crystal & space group & case & method & remark & volume [Å3/atom] & observed \\
\hline
ordered Ta1.5Nb0.5VN3 & P-6 & - & DFT (LDA) & - & 10.3 & - \\
ordered Hg0.5Zn0.5S & R3m & - & DFT-r2SCAN & - & 22.6 & - \\
Sr2GeO4 & P21/c & - & PBEsol+D3(BJ) & - & 14.3 & - \\
FeNb2 & P-3m1 & - & MACE-MPA-0 (machine-learned potential) & - & 15.8 & - \\
V2ScLuO8 & I-4 & - & PET-OMat-S (machine-learned potential) & - & 11.2 & - \\
Nb3AsN & Pm-3m & - & DFT-PBEsol & - & 14.6 & - \\
Pb4GeSe2Te3 & R3m & - & GFN1-xTB (tight binding) & - & 27.4 & - \\
ScCo2Sn & Fm-3m & - & DFT-HSE06 & doubtful & 16.3 & volume = 14.81 Å³/atom (diffraction) \\
InAg7 & Fm-3m & - & DFT (LDA) & - & 16.6 & - \\
cubic ZrO2 & Fm-3m & - & DFT-r2SCAN & - & 11.0 & volume = 11.34 Å³/atom (diffraction) \\
SnSe2O6 & P21/c & (100) in-plane biaxial strain of -2.4% & DFT (LDA) & - & 13.7 & - \\
ordered Sn0.125Ge0.125Si0.75 & Pmm2 & - & DFT-PBEsol & - & 21.9 & - \\
TlPS3 & Immm & - & DFT (LDA) & - & 21.9 & volume = 24.65 Å³/atom (diffraction) \\
AuAlS2 & R-3m & - & DFT (LDA) & - & 18.6 & - \\
ordered Ga0.25Al0.75N & P-43m & (111) in-plane biaxial strain of +0.75% & DFT-PBEsol & - & 10.8 & - \\
Ag2MgGeS4 & I-4 & - & PBEsol+D3(BJ) & - & 21.2 & - \\
AuAg2Pt3Ca3Sr3 & C2 & (100) in-plane biaxial strain of +2.4% & DFT-r2SCAN & - & 27.1 & - \\
AuCsO2 & C2/m & - & SevenNet-0+D3(BJ) (machine-learned potential) & - & 21.2 & - \\
BiSbO3 & Pna21 & - & DFT-PBEsol & - & 17.1 & - \\
AgTi6Ge & P-6m2 & - & DFT-PBEsol & - & 16.0 & - \\
ordered Mg0.25Cd0.75S0.5Se0.5 & R3m & - & DFT-PBEsol & - & 25.8 & - \\
NaTbO2 & I41/amd & - & DFT-r2SCAN & - & 13.8 & - \\
PdSbAs & Pmn21 & +0.8% biaxial strain in the (001) plane & DFT-r2SCAN & - & 21.6 & - \\
ordered LiNbSe1.5S0.5 & P3m1 & [11-20] axis strained uniaxially by -1.5% & DFT-r2SCAN & - & 17.5 & - \\
Ir7Mo & Fm-3m & - & DFT-PBEsol & - & 14.1 & - \\
ordered Ga0.8Al0.2N & I-4m2 & - & AM05 & - & 11.2 & - \\
HfTe & P-6m2 & under 2 GPa & DFT-PBEsol & - & 22.3 & - \\
ZnTe & F-43m & +2.4% uniaxial strain along [110] & SG4 & - & 28.1 & unstrained ZnTe (F-43m): volume = 28.22 Å³/atom (diffraction) \\
Cd2Pb3SeTe4 & R-3m & - & PBEsol0 & - & 29.6 & - \\
InAl5Y6O18 & Cm & - & DFT-r2SCAN & - & 12.0 & - \\
NiB & Cmcm & - & vdW-DF-cx & - & 8.0 & volume = 8.02 Å³/atom (diffraction) \\
Y2AsN & P4/mmm & at 2.5 GPa & HSE12 & - & 19.3 & - \\